DFT results

crystal, space group, theory, remark, result, expt.
Sr₂CoPdAs₄, "Amm2, #38", DFT (r2SCAN), -, ΔHf -0.78 eV per atom, -
Mg₃Rh₂CuIn₃, "P6̄2m, #189", DFT (r2SCAN), -, Vzz at the Mg nucleus 1.15 ×10²¹ V/m²; ηQ(Mg) 0.85; magnitude of the Mg quadrupole coupling constant 5.51 MHz; max. NQR freq. (Mg) 1.49 MHz; Vzz at the Rh nucleus 0.95 ×10²¹ V/m²; ηQ(Rh) 0.00, -
In₂ThCl₆, "P2₁/c, #14", r2SCAN+rVV10, -, conduction-band effective mass 7.60 m_0, -
Hf2ZrNi2Pd2As4, Pm, DFT (r2SCAN), -, mean atoms-in-molecules (AIM) basin volume for Hf 13.8 Å^3; mean atoms-in-molecules (AIM) basin volume for Zr 13.5 Å^3; mean atoms-in-molecules (AIM) basin volume for Ni 12.7 Å^3; mean atoms-in-molecules (AIM) basin volume for Pd 18.4 Å^3; mean atoms-in-molecules (AIM) basin volume for As 20.9 Å^3, -
NbNiTe₂, "P2₁/c, #14", r2SCAN+rVV10, -, Vzz at the Ni nucleus 1.38 ×10²¹ V/m²; ηQ(Ni) 0.77; magnitude of the Ni quadrupole coupling constant 5.39 MHz; max. NQR freq. (Ni) 2.95 MHz; Vzz at the Nb nucleus 6.34 ×10²¹ V/m²; ηQ(Nb) 0.24, -
Zr₂Mn₃Sn, "P6₃/mmc, #194", DFT (r2SCAN), -, Vzz at the Zr nucleus -4.73 ×10²¹ V/m²; ηQ(Zr) 0.18; magnitude of the Zr quadrupole coupling constant 20.1 MHz; max. NQR freq. (Zr) 6.00 MHz; Vzz at the Mn nucleus -2.59 ×10²¹ V/m²; ηQ(Mn) 0.58, -
PrTiGe, "P4/nmm, #129", DFT (r2SCAN), 4f levels left out, calculated Eg 0.00 eV, -
Sr₂VS₄, "P2₁/m, #11", r2SCAN+rVV10, -, V 3d electron count per atom (filled states) 3.7; normalized first moment of the occupied V 3d projected density of states about the VBM -3.14 eV; S 3p electron count per atom (filled states) 5.0; normalized first moment of the occupied S 3p projected density of states about the VBM -3.24 eV, -
K₃FeO₃, "C2/m, #12", r2SCAN+U, -, B/G 2.33; longitudinal wave speed cL 4.82 km s⁻¹; sound velocity vT (shear mode) 2.52 km s⁻¹; Debye velocity 2.82 km s⁻¹; Debye characteristic temperature 321 K; lower limit of lattice thermal conductivity 0.80 W/m·K, -
AgGaGeS4, P1, DFT (r2SCAN), -, mean atoms-in-molecules (AIM) charge on Ag 0.49 e; mean atoms-in-molecules (AIM) charge on Ga 1.32 e; mean atoms-in-molecules (AIM) charge on Ge 1.42 e; mean atoms-in-molecules (AIM) charge on S -0.81 e, -
magnesium metasilicate, "Pbcn, #60", DFT (r2SCAN), -, atomic volume 10.8 Å^3/atom, volume 10.75 Å³/atom (diffraction)
ordered Hf₀.₅Zr₁.₅N, "P3̄m1, #164", DFT (r2SCAN), -, first-neighbor distance r(Hf–N) 2.25 Å; first-neighbor distance r(Zr–N) 2.28 Å, -
YbAgSi, "P6̄2m, #189", DFT (r2SCAN), -, ratio of absorption cross-section to particle volume for a small sphere suspended in water at wavelengths of 400 to 700 nm 14 μm²/μm³; ratio of absorption cross-section to particle volume for a small sphere suspended in water at wavelengths of 700 to 1350 nm 9.1 μm²/μm³, -
NaLaTeS, "R3̄m, #166", r2SCAN+rVV10, -, ab-plane effective electron mass 1.0 m_0; electron m* (∥ c) 11 m_0, -
Ca₅Ga₂Al₃Sn, "P6̄m2, #187", DFT (r2SCAN), -, first-neighbor distance r(Ga–Al) 2.66 Å; first-neighbor distance r(Ca–Ga) 3.02 Å; first-neighbor distance r(Ca–Sn) 3.18 Å, -
NaBeScTe3, Cmcm, r2SCAN+rVV10, -, atomic volume 26.8 Å^3/atom, -
Ba₂PdBr₆, "P2₁/c, #14", r2SCAN+rVV10, -, DOS effective mass md* of the conduction band 14 m_0; conduction band effective density of states Nc at 300 K 1.3e+21 cm⁻³; energy difference between the first and second conduction bands 0.00 eV; mh* 6.4 m_0; mh* (DOS) 4.9 m_0; hole effective density of states (Nv) at 300 K 2.7e+20 cm⁻³, -
Sr₂GeSb₂, "P2₁/c, #14", r2SCAN+rVV10, -, ΔHf -0.89 eV per atom, -
La₆Pd₂In, "Immm, #71", DFT (r2SCAN), -, In 5s electron count per atom (filled states) 1.2; occupied In 5s band center relative to the Fermi level -5.48 eV; In 5p electron count per atom (filled states) 2.2; occupied In 5p band center relative to the Fermi level -1.44 eV, -
Sr₂OsO₅, "Pnma, #62", DFT (r2SCAN), "With all its spins parallel, the crystal lies 57 meV per spin above this order in r2SCAN, which is far more than in the model. So its spins don't follow the model, and none of these values can be relied on", average spin moment ms per Os site including the moments it induces 1.71 μB, -
BaPdAl₃, "Cmcm, #63", DFT (r2SCAN), -, second-order elastic constant C11 102 GPa; second-order elastic constant C12 55.3 GPa; second-order elastic constant C13 49.9 GPa; second-order elastic constant C22 98.9 GPa; second-order elastic constant C23 41.4 GPa; second-order elastic constant C33 96.5 GPa, -
CrPt2Cu, I4/mmm, DFT (r2SCAN), -, net spin moment 0.00 μB/atom, -
Pd₈Sn₂Bi, "C2/m, #12", DFT (r2SCAN), -, interband ε2 at 3 eV 10; interband ε2 at 5 eV 6.6, -
Ba₂PaO₃N, "Immm, #71", DFT (r2SCAN), -, first-neighbor distance r(Pa–N) 2.19 Å; first-neighbor distance r(Pa–O) 2.22 Å; first-neighbor distance r(Ba–O) 2.57 Å, -